DFT results

Within r²SCAN, In_{Ge} (3-fold site) in Hf2Ge3SiN8 (space group Cm) (substitution level 1/6) is found to have a lattice constant a of 10.40 Å, a lattice constant b of 5.993 Å, a lattice constant c of 6.070 Å, a mean distance from the doped site to its 3 nearest neighbours of 2.099 Å and a change in volume per atom of 2.356 %.
Within r²SCAN, Si_{V} in D022 vanadium trialuminide (substitution level 1/9) is found to have a lattice constant a of 3.778 Å, a lattice constant c of 8.188 Å, a mean distance from the doped site to its 12 nearest neighbours of 2.775 Å and a change in volume per atom of 1.170 %.
Al substituting for Ge in hexagonal MnCoGe (space group P63/mmc) (1 in 12) was studied in r²SCAN, where its lattice constant a equals 4.066 Å, its lattice constant c equals 5.326 Å, its mean distance from the doped site to its 11 nearest neighbours equals 2.612 Å and its change in volume per atom equals -0.104 %.
As_{Ge} (site 1 of 3) in La2Ni3RhGe4 (space group C222) (substitution level 1/12) was studied in r²SCAN, where its lattice constant a equals 5.946 Å, its lattice constant b equals 5.971 Å, its lattice constant c equals 9.811 Å, its mean distance from the doped site to its 4 nearest neighbours equals 2.397 Å and its change in volume per atom equals 0.095 %.
Within r²SCAN, Sn_{Sb} in In4As3Sb (space group P1) (substitution level 1/4) is found to have a lattice constant a of 6.227 Å, a lattice constant b of 7.579 Å, a lattice constant c of 11.66 Å, a mean distance from the doped site to its 4 nearest neighbours of 2.775 Å and a change in volume per atom of -0.229 %.
CoSi4 (space group P3121) was studied in r²SCAN, where its lattice constant a equals 5.713 Å and its lattice constant c equals 7.242 Å.
Ta_{Nb} (12-fold site) in Nb2B3 (space group C2/c) (substitution level 1/20) was studied in r²SCAN, where its lattice constant a equals 3.307 Å, its lattice constant b equals 19.49 Å, its lattice constant c equals 3.127 Å, its mean distance from the doped site to its 12 nearest neighbours equals 2.450 Å and its change in volume per atom equals -0.076 %.
A (101)-oriented slab of Sc2Sb (approximately 7 Å thick) was studied in GGA-PBEsol, where its lattice constant a equals 4.164 Å, its lattice constant b equals 8.801 Å, its mean distance to the nearest neighbour equals 2.830 Å and its height between the outermost atoms equals 5.570 Å.
Within r²SCAN, Pt_{Co} in Heusler FeCo2Ge (substitution level 1/16) is found to have a lattice constant a of 5.751 Å, a mean distance from the doped site to its 8 nearest neighbours of 2.574 Å and a change in volume per atom of 2.495 %.
Within r²SCAN, HfNiCuIn (space group P-3m1) is found to have a lattice constant a of 4.313 Å and a lattice constant c of 7.969 Å.
I_{Se} (site 3 of 4) in Mo3ReS4Se4 (space group P3m1) (substitution level 1/12) was studied in r2SCAN+D3(BJ), where its lattice constant a equals 3.243 Å, its lattice constant c equals 25.35 Å, its mean distance from the doped site to its 3 nearest neighbours equals 2.799 Å and its change in volume per atom equals 1.274 %.
Cs2Sb (space group Pnma) was studied in r²SCAN, where its lattice constant a equals 16.36 Å, its lattice constant b equals 6.464 Å, its lattice constant c equals 11.22 Å, its density equals 4.339 g/cm³, its mean distance to the nearest neighbour equals 3.498 Å and its shortest distance between two atoms equals 2.925 Å. When it is measured, a = 15.985, b = 6.319, c = 10.995 Å (diffraction, on the paper's own axes).
P_{C} (site 4 of 6) in Sn3Si5C6Ge2 (space group P1) (substitution level 1/12) was studied in GGA-PBEsol (remark: doubtful: the cells may differ in a second way, such as a distortion that only some of them made, so their differences needn't come from the stated change), where its lattice constant a equals 3.320 Å, its lattice constant b equals 6.521 Å, its lattice constant c equals 11.76 Å and its change in volume per atom equals 4.846 %.
Ta_{W} in WMoPd4 (space group P4/mmm) (substitution level 1/9) was studied in r²SCAN, where its lattice constant a equals 2.756 Å, its lattice constant c equals 11.87 Å, its mean distance from the doped site to its 12 nearest neighbours equals 2.763 Å and its change in volume per atom equals 0.261 %.
In substituting for Si in Si2GeSn (space group Fmm2) (1 in 16) was studied in r²SCAN, where its lattice constant a equals 4.094 Å, its lattice constant b equals 9.714 Å, its lattice constant c equals 10.33 Å, its mean distance from the doped site to its 4 nearest neighbours equals 2.646 Å and its change in volume per atom equals 0.950 %.
Within r²SCAN, Se_{As} (site 4 of 4) in In3Ga3As4Sb2 (space group Pm) (substitution level 1/8) is found to have a lattice constant a of 7.443 Å, a lattice constant b of 4.315 Å, a lattice constant c of 10.50 Å, a mean distance from the doped site to its 4 nearest neighbours of 2.671 Å and a change in volume per atom of 1.539 %.